| crystal | space group | system | theory | remark | result | lab value |
|---|---|---|---|---|---|---|
| fluorite-type CaF2 | - | diffusion of interstitial silicon, neutral | hybrid DFT (HSE06) | - | ΔE_m for 3D migration 0.43 eV | - |
| tetragonal Co2B | #140 | - | DFT (r2SCAN) | - | magnetic moment per atom 0.89 Bohr magnetons per atom | saturation moment per atom 0.5222 μB (single crystal, easy-axis spontaneous magnetization from Arrott-Belov plots) |
| celestine (SrSO4) | - | (2 1 0) facet, O termination above O and SrSO2, from the bulk band edges | hybrid DFT (HSE06) | - | ionization potential 8.99 eV | - |
| orthorhombic W2NiB2 | #71 | (0 0 1) facet, W termination above W | DFT (r2SCAN) | - | vacuum work function 4.82 eV | - |
| orthorhombic Rb2UF6 | #63 | (0 2 1) facet, F termination above Rb and 2 F, from the bulk band edges | r2SCAN+U | - | E_vac − E_CBM 2.69 eV | - |
| tetragonal FeAl3 | #136 | aluminum-site germanium (Ge_Al), on the 8j site with fractional coordinates 0.34, 0.34, 0.26 | r2SCAN with HSE06 band edges | further charges may be stable | (+1/0) donor level above the valence band 0.65 eV; (+1/0) donor level below the conduction band 0.01 eV | - |
| AlN | - | lithium-oxygen pair (Li_Al–O_N) | PBE0 | - | (+1/0) donor level above the valence band 0.90 eV; (0/−1) acceptor level above the valence band 1.61 eV | - |
| BN | P63/mmc | Ti migration by the interstitial mechanism, hexagonal, charge +2, unpaired electrons: 2 | hybrid DFT (HSE06) | - | E_m in the (0 0 1) plane 0.95 eV | - |
| hexagonal YScO3 | #185 | hydrogen at an interstitial site (H_i), under the most favorable growth conditions for the defect | r2SCAN with HSE06 band edges | further charges may be stable | defect formation energy at mid-gap 0.73 eV | - |
| CaFeO2 | P-421m | (101) surface, ending in O over Fe | r2SCAN+U | - | E_surf 0.96 J/m2 | - |
| tetragonal LaIr2SnP | #129 | (1 0 0) facet, LaIr2SnP termination above LaIr2SnP | DFT (r2SCAN) | - | E_surf 1.43 J/m2 | - |
| orthorhombic Pb3ZrTi2O9 | #25 | antisite lead on the zirconium sublattice (Pb_Zr) | hybrid DFT (HSE06) | - | (0/−2) transition level above the valence band 1.98 eV; (0/−2) transition level below the conduction band 1.41 eV | - |